Crystal  Space group  System  observed  Theory  Remark  Result
CaGaSnH  P3m1  -  -  PBEsol  -  compression modulus 47 GPa
ordered Ge₀.₂₅Si₀.₇₅  P3m1, No. 156  -0.8% (0001) biaxial strain  -  AM05  doubtful  electron band mass 0.28 mₑ
B1 NaF  -  P = 4.5 GPa  NaF (Fm-3m) at ambient pressure: volume = 12.49 Å³/atom (341 K, diffraction)  revPBE  -  cell volume per atom 12 A^3/atom
AlBN₂  R3m, No. 160  -  -  PET-OMAD-S (machine-learned potential)  without LO-TO splitting  highest Γ-point phonon frequency 1022 1/cm
B3 BeTe  -  +0.8% (001) biaxial strain  -  PBEsol  -  longitudinal wave velocity of the polycrystalline aggregate 4.712 km/s; polycrystalline shear wave velocity 2.828 km/s; ΘD (elastic) 331.2 K
ordered In₀.₅Al₀.₅N  R3m, No. 160  +1.6% (0001) biaxial strain  In0.5Al0.5N (alloy, wurtzite, P63mc): optical gap = 2.56 eV (film, sputtered on sapphire, degenerate n-type 10^20-10^21 cm-3, Burstein-Moss shifted)  revPBE+D3(BJ)  -  computed band gap 0.9 eV
antiperovskite K₃AuO  -  P = 1.5 GPa  K3AuO (Pm-3m) at ambient pressure: volume = 28.78 Å³/atom (diffraction)  PBE  -  cell volume per atom 28 A^3/atom
Pd2Cd3  P-3m1  -  -  rev-vdW-DF2  -  heat of formation -0.3 eV atom⁻¹
L12 PdPt₃  -  -  -  EAM (force field)  -  shear modulus (VRH average) 64.08 GPa; Hill Young's modulus EH 178.8 GPa; highest zone-center phonon frequency of the computed cell 182.5 1/cm; mixing energy relative to Pd and Pt in the Fm3̄m structure 2.102 meV per atom; ν_VRH 0.395; longitudinal wave velocity of the polycrystalline aggregate 4.378 km/s
AgBiS₂  R3̄m, No. 166  -  -  WC  -  computed lowest direct band-gap energy E_dir 1.105 eV
zinc-blende GaP  F-43m  -1.2% biaxial strain in the (001) plane  unstrained GaP (F-43m): hole mass = 0.6 m_e (single value)  PBE+D3(BJ)  -  hole effective mass (harmonic mean over directions) 0.210 mₑ; total energy per atom referenced to zero strain 2.659 meV per atom; average in-plane normal stress (+ tensile, − compressive) -1.681 GPa
ordered InP₀.₇₅As₀.₂₅  I4̄2m, No. 121  -  -  PBEsol  -  C13 50.33 GPa; C33 90.38 GPa; C44 41.20 GPa; ν_VRH 0.292; empirical Vickers hardness estimate 4.653 GPa; longitudinal wave velocity of the polycrystalline aggregate 4.580 km/s